First-principles data

NiCrAs (P$\bar{6}$2m, hexagonal) (-0.75% uniaxial strain along [11-20]) was studied in MACE-MPA-0 (machine-learned potential), where its volume equals 13.4 Å3/atom. In the lab, unstrained NiCrAs (P-62m) shows a volume of 13.09 Å³/atom (diffraction).